DFT results

r²SCAN run on monoclinic AlGa3N2PAs (space group Cm, No. 8) finished: highest phonon frequency at q = 0 for the cell used in the calculation = 563.6 cm⁻¹, ΔE_mix vs. I-42m Ga4N2PAs and I-42m Al4N2PAs = -3.731 meV/atom
optPBE-vdW run on delta-TiN, +1% biaxial strain parallel to (001) finished: volume = 9.8 Å3/atom; vs experiment: unstrained TiN (Fm-3m): volume = 9.49 Å³/atom (diffraction)
PET-OMat-S+D3(BJ) (machine-learned potential) run on In3GaTe2S2 (space group Cm) finished: bulk modulus B_0 = 25 GPa
r²SCAN run on AgCl (space group P63/mmc) finished: volume = 21.1 Å3/atom; vs experiment: AgCl (Fm-3m): volume = 21.33 Å³/atom (diffraction)
r²SCAN run on PrNiC2 (space group Amm2) finished: volume = 13.3 Å3/atom
HSE run on wurtzite InAs finished: volume = 28.4 Å3/atom; vs experiment: InAs (F-43m): volume = 27.79 Å³/atom (diffraction)
r2SCAN+rVV10 run on rhombohedral RuAg4 (space group R-3m, No. 166) finished: volume = 16.2 Å3/atom
MACE-MPA-0 (machine-learned potential) run on tetragonal AgHg2BSe4 (space group I-4, No. 82), +1.6% (001) biaxial strain, out-of-plane dimension fixed finished: lowest Γ-point phonon frequency excluding acoustic modes (imaginary reported as negative) = 25.14 cm⁻¹
GGA-PBEsol run on TiZn2Si (space group P4/mmm), -2% biaxial strain in the (001) plane finished: calculated band gap = 0.00 eV
GGA-PBEsol run on monoclinic AgAl7 (space group C2/m, No. 12) finished: calculated band gap = 0.00 eV
PBEsol+DMFT run on tetragonal TiV2Mn3 (space group P4/mmm, No. 123) finished: maximum PM-phase persistent d-shell moment = 0.348 μ_B, maximum equal-time d-shell moment = 2.054 μ_B, mass enhancement m*/m = 1.439
r2SCAN+D3(BJ)-ATM run on CsAcSeS (space group P2/m) finished: formation enthalpy = -2.15 eV atom⁻¹